Calculated properties

- cubic Er3Co4Ga4 (#217): DFT (r2SCAN) (remark: 4f levels left out) theoretical bandgap 0.00 eV
- monoclinic Mn2CuAl3 (#12): DFT (r2SCAN) ρ 5.18 g/cc, energy relative to competing phases 23 meV per atom, atomisation energy per atom 3.80 eV per atom, density of states at the Fermi energy 0.43 per eV per atom
- hexagonal Ca2CuZnGeAs (#187): DFT (r2SCAN) G 47 GPa, Young's modulus 114 GPa
- cochromite (cobalt chromite), double counting: following, bands: pbesol, kelvin: 600: PBEsol+DMFT at 600 K, paramagnetic theoretical energy gap of the paramagnetic state from dynamical mean-field theory 2.8 eV, maximum persistent local magnetic moment along one axis in the paramagnetic state (DMFT) 2.92 μB, maximum DMFT instantaneous local moment √⟨m_z²⟩ 3.06 μB [experimental value: CoCr2O4 (Fd-3m): band gap = 2.5 eV (single crystal, 10 K, optical conductivity onset from reflectivity)]
- orthorhombic vanadium(III) oxyfluoride (#62): r2SCAN+U (remark: the magnetic order is undecided) net spin moment 0.67 μB/atom
- triclinic calcium acetylide (#2): DD-r2SCANH smallest vertical gap relative to the band gap Eg, both from DD-r2SCANH 0.40 eV
- orthorhombic CoRh2 (#62): DFT (r2SCAN) net spin moment 1.06 μB/atom
- tetragonal BFO: r2SCAN+U net spin moment 0.00 μB/atom [experimental value: BiFeO3 (perovskite): saturation moment per atom = 0.01 μB (in a saturating field, 5 K, weak ferromagnetism of canted antiferromagnet, epitaxial film, SQUID magnetometry)]